DFT results

formula; space group; theory; lattice parameter a [Å]; lattice parameter c [Å]; observed
Al2Ge2La; P-3m1, No. 164; PBE; 4.333; 7.010; a = 4.297, c = 7.013 Å (powder, X-ray diffraction)